rhombohedral ordered In$_{0.5}$Ga$_{1.5}$O$_3$ [R3] (under uniaxial strain of -0.75% in the [0001] direction) was studied in DFT-PBEsol, where its calculated smallest direct gap equals 2.283 eV. As measured, In0.5Ga1.5O3 (alloy, monoclinic beta-Ga2O3 type (dominant), C2/m) has a band gap of 4.55 eV (film).